Calculated properties

According to PBEsol+U, α-Sr2VO4 (I4/mmm) has an electronic permittivity of 5.26, an ionic permittivity of 37.9, a refractive index of 2.29, a birefringence of 0.060, a reflectance below the gap of 0.154 and an electronic polarisability of 12.9 Å³ per formula unit. In the lab, it shows an electronic permittivity of 5.93 (tetragonal K2NiF4-type, ceramic, 13 K, infrared reflectivity). According to r2SCAN+SOC, conduction-band electrons in BaCaAs2 (No. 189) (remark: The undoped crystal's own electrons and holes change the coefficient by 10 μV/K or more up to 10¹⁸ per cm³ at 300 K, up to 10¹⁹ at 600 K and up to 10²⁰ at 900 K, and the second set's often at heavier doping and lower temperature too. Those values hang on the gap, and on giving electrons and holes the same relaxation time. r2SCAN usually makes a gap too narrow. HSE06 gives these bands a gap of 0.46 eV) has a highest power factor over relaxation time (300 K) of 27 ×10¹⁰ W/(m K² s), a highest power factor over relaxation time (600 K) of 45 ×10¹⁰ W/(m K² s) and a highest power factor over relaxation time (900 K) of 54 ×10¹⁰ W/(m K² s). According to r2SCAN+rVV10, Ba2SiS4 (No. 11) (for T = 600 K) has a lattice thermal conductivity of 0.71 W/(m K), an isotopically pure lattice thermal conductivity of 0.71 W/(m K), a lattice thermal conductivity in 100 nm grains of 0.61 W/(m K), a lattice thermal diffusivity of 0.47 mm²/s, an isochoric heat capacity of 1.51 MJ/(m³ K) and a heat capacity weighted anharmonic linewidth percent of frequency of 6.3. At the HSE06 level, Mn5CrO8 (No. 12) shows an electronic permittivity of 4.74, a refractive index of 2.18, a birefringence of 0.246, a reflectance below the gap of 0.137 and an electronic polarisability of 20.6 Å³ per formula unit.